DFT results

| compound | symmetry | case | experiment | theory | remark | result |
|---|---|---|---|---|---|---|
| Mn2CoInN | P4/mmm | -1% biaxial strain in the (001) plane | - | PBEsol+DMFT | - | maximum dynamically screened moment of a d shell in the paramagnetic state 2.011 Bohr magnetons; maximum instantaneous local moment of a d shell 2.666 Bohr magnetons |
| Pt$_5$AgP | P4/mmm | - | - | hybrid DFT (HSE06) | - | near-Fermi-level density of states (DOS, window half-width ≈ 0.2 eV) 0.502 states/eV per atom |
| Ba$_2$SrTlO | P4/mmm | - | - | LAK | - | formation enthalpy -1.3 eV atom⁻¹ |
| HfZrS4 | P-3m1 | - | - | HSE06+D3(BJ) | - | CBM effective mass 0.76 m0 |
| NbV$_4$Rh | F$\bar{4}$3m | - | - | PET-MAD-S 1.6 (machine-learned potential) | - | volume per atom 14 Å3/atom |
| Co$_2$AuSn$_4$ | R$\bar{3}$m | - | - | DFT (PBEsol) | - | near-Fermi-level density of states (DOS, window half-width ≈ 0.2 eV) 0.509 states/eV per atom |
| CaAu$_4$Sn | F$\bar{4}$3m | - | - | DFT (r2SCAN) | - | formation enthalpy -0.4 eV atom⁻¹ |
| Mg6Ir4ZnCdSi4 | Cm | - | - | SG4 | - | near-Fermi-level density of states (DOS, window half-width ≈ 0.4 eV) 0.229 states/eV per atom |
| NbLi$_7$ | Fm$\bar{3}$m | - | - | SCAN | doubtful: it includes the strain energy of another functional's geometry | formation enthalpy 0.5 eV atom⁻¹ |
| In$_2$Al$_5$As$_4$P$_3$ | R3m | at 2 GPa | - | DFT (PBEsol) | - | harmonic average of the effective mass of holes over crystal directions 0.269 m0 |
| Mn$_4$N | Pm$\bar{3}$m | -0.8% uniaxial strain along [111] | unstrained Mn4N (Pm-3m): volume 11.57 Å³/atom (diffraction) | DFT (r2SCAN) | doubtful | volume per atom 13 Å3/atom |
| NpIr$_2$ | R$\bar{3}$m | - | NpIr2 (Fd-3m): band gap 0 eV (a metal, no gap) | SCAN+rVV10 | - | calculated E$_{gap}$ 0.0 eV |